DFT results

1. VPd2NiGe2 [P21/m]: PBEsol (remark: without LO-TO splitting) highest zone-center phonon frequency 310 cm-1
2. yttrium aluminum carbide Y6Al2C [Fm-3m, cubic], (111) surface, 5.5 Å film: r2SCAN work function 3.68 eV
3. BaAu2 [I41/amd], (110) surface, 7.8 Å film: vdW-DF work function 2.31 eV
4. niobium tungsten tin sulfide NbW2SnS8 [P3m1, trigonal], Bi_W (site 2 of 2), 1 in 6: rev-vdW-DF2 density of states within about 0.4 eV of the Fermi level 0.338 states/eV per atom
5. Al [R-3m]: MEAM (force field) volume 16.6 Å³/atom; vs experimental value: Al (Fm-3m): volume 16.41 Å³/atom (diffraction)
6. SrCo4O8 [R-3m]: PBEsol density of states within about 0.4 eV of the Fermi level 0.748 states/eV per atom, spin polarisation near the Fermi level -47.56 %, largest spin moment on one atom 0.410 μB
7. intermetallic La2PtCu3Al4 [C222, orthorhombic], Hg_Al (site 2 of 3), 1 in 12: r2SCAN substitution energy 0.64 eV
8. intermetallic RhSn4 [P4/nbm, tetragonal]: PBEsol density of states within about 0.2 eV of the Fermi level 0.378 states/eV per atom, shear modulus (Hill average) 31.36 GPa, Young's modulus (Hill average) 82.55 GPa, elastic constant C11 119.7 GPa, elastic constant C12 57.17 GPa, elastic constant C13 59.79 GPa